Computed values

HSE06 gives a sheet of Zr2Se3S (Cm) (2 layers) a calculated band gap of 1.00 eV.
PBE0@PBE predicts that a (11-20) slab of In2GaAlN4 (P3m1, trigonal) (8.4 Å film) has a calculated band gap of 2.46 eV.
HSE06@PBE predicts that the (10-10) surface of w-BN (P63mc) (8.8 Å film) has a calculated band gap of 5.22 eV. In experiments on bulk BN (phase not stated), the band gap is 6.4 eV (300 K, indirect).
LDA predicts that the (11-20) surface of Ga2PAs (P3m1) (7.8 Å film) has a calculated band gap of 1.47 eV. As measured, bulk Ga2PAs (alloy, F-43m) has a band gap of 2.0 eV (300 K).
PBE+D3 gives a (110) slab of indium mononitride (InN) (F-43m, cubic) (14.1 Å film) a calculated band gap of 0.33 eV. Experiment gives bulk InN (zincblende, F-43m) a band gap of 0.61 eV (direct).
r²SCAN predicts that a (001) slab of beta-ruthenium tetraphosphide (11.7 Å film) has a calculated band gap of 0.43 eV. In experiments on bulk RuP4 (h, triclinic, P-1), the band gap is 0.64 eV (powder, 400 to 550 K, thermal gap, twice the resistivity activation energy, resistivity vs temperature).
r²SCAN gives a (11-20) slab of SnGe3 (P3m1, trigonal) (8.3 Å film, hydrogen-capped) a calculated band gap of 1.40 eV.
PBE predicts that a (110) slab of germanium (Ge) (4.0 Å film, hydrogen-capped) has a calculated band gap of 1.75 eV.
HSEsol predicts that InAl2P3 (P3m1) has a calculated band gap of 1.87 eV.
revTPSS predicts that HfZrGe2O8 (P422) has a calculated band gap of 3.71 eV.
WC gives the (001) surface of TaW2Mo (C2/c) (6.8 Å film) a calculated band gap of 0.00 eV.
HSE06@PBE gives lithium metagallate (LiGaO2) (P4/mmm, tetragonal) a calculated band gap of 2.39 eV. In experiments on LiGaO2 (orthorhombic, Pna21), the band gap is 5.6 eV.
PBE predicts that L12 TiNi3 (Pm-3m, cubic) has a calculated band gap of 0.00 eV.
PBEsol gives a (11-20) slab of manganese monotelluride (MnTe) (P6_3/mmc, hexagonal) (8.3 Å film) (remark: not the ground state) a calculated band gap of 0.00 eV. Experiment gives MnTe (P63/mmc) a band gap of 1.3 eV (roughly, an indirect gap, at liquid-helium temperature, on a bulk sample).
AM05 predicts that the (100) surface of LaNi2Ge2 (I4/mmm) (6.2 Å film) has a calculated band gap of 0.00 eV. Measurements on bulk LaNi2Ge2 (I4/mmm) find a band gap of 0 eV (a metal, no gap).
HSE06 predicts that a 2D sheet of SrCa3Cd4Br16 has a calculated band gap of 4.55 eV.